Task: estimate the PBE+D3(BJ) result for Sb2STe2 (R3m).
Answer: E_form -0.2 eV per atom

Q: What does HSE06@PBE give for a zinc silicon nitride(11-20) slab (R-3m) (8.5 Å film)?
A: The ionisation energy is 6.2 eV.

Task: estimate the GGA-PBE result for Ca8BiSb3O2 (Amm2).
Answer: average electron effective mass 0.22 m_0

Task: estimate the PBE0@PBE result for the (11-20) surface of rhombohedral LaAlO3 (R-3c) (10.7 Å film).
Answer: theoretical VBM–CBM gap 6.2 eV
Measurements on bulk LaAlO3 (R-3c) find a band gap of 5.6 eV (single crystal, optical measurement).

Q: What does PET-OMat-S+D3(BJ) (machine-learned potential) give for a nanosheet of Zn2PBr (R3m) (1 layer)?
A: The cleavage energy is 0.3 J m⁻².

Q: What does GGA-PBE give for KNaSbNbO6 (F-43m)?
A: The mass per unit volume is 4.867 g/cm³, the average nearest-neighbor distance is 2.158 angstrom, the lattice parameter a is 7.983 angstrom, the mean K–neighbor distance (12 nearest neighbors) is 2.822 angstrom and the mean Na–neighbor distance (12 nearest neighbors) is 2.822 angstrom.

Task: estimate the LDA result for a neutral vacant tungsten site in a sheet of tungsten ditelluride (36-atom cell) (remark: doubtful).
Answer: total spin moment ms of the cell 2 Bohr magnetons

Task: estimate the PBE+D3(BJ) result for a nanosheet of 1T-Nb2CS2 (3 layers).
Answer: cleavage energy 0.6 J m⁻²

Q: What does GGA-PBE give for a PtSeTe(11-20) slab (P-3m1) (5.9 Å film) (remark: doubtful)?
A: The D(E) averaged from about 0.2 eV below to about 0.2 eV above EF is 0.405 states/eV per atom.

Task: estimate the PBE0@PBE result for a neutral vacant oxygen site (next to 3 Al and 1 Zn) in CdZnAl4O8 (F-43m) (28-atom cell).
Answer: theoretical largest gap near EF 3.739 eV and theoretical E_gap (HOMO-LUMO) 3.739 eV

Task: estimate the GGA-PBEsol result for Mg3NiO4 (Pm-3m) (remark: not the ground state).
Answer: D(E) averaged from about 0.4 eV below to about 0.4 eV above EF 0.219 states/eV per atom and largest on-site spin moment 0.001 Bohr magnetons

Task: estimate the SevenNet-0 (machine-learned potential) result for FePtNi (P3m1).
Answer: isotropic shear modulus μ (Hill approximation) 40.31 GPa, Hill-averaged Young's modulus 113.5 GPa, elastic tensor component C11 324.7 GPa, elastic tensor component C12 215.1 GPa, elastic tensor component C13 124.9 GPa and elastic tensor component C33 299.2 GPa

Task: estimate the r2SCAN+D3(BJ) result for a sheet of InGa3Se4 (Cm) (2 layers) (remark: doubtful).
Answer: EA 3.9 eV

Task: estimate the LDA result for GeSi3O8 (C2).
Answer: lattice parameter a 6.949 angstrom, lattice parameter b 6.938 angstrom and lattice constant c 6.823 angstrom

Task: estimate the PBE+D3(BJ) result for a nanosheet of copper(I) iodide (P3m1) (1 layer).
Answer: EA 2.6 eV
In experiments on CuI (F-43m), the electron affinity is 3 eV.

Task: estimate the vdW-DF result for a neutral silver antisite on the iridium site (next to 2 Ag, 2 Ir, 4 Mo and 4 W) in W4Mo2Ir3Ag3 (Pm) (24-atom cell).
Answer: D(E) averaged from about 0.4 eV below to about 0.4 eV above EF 0.665 states/eV per atom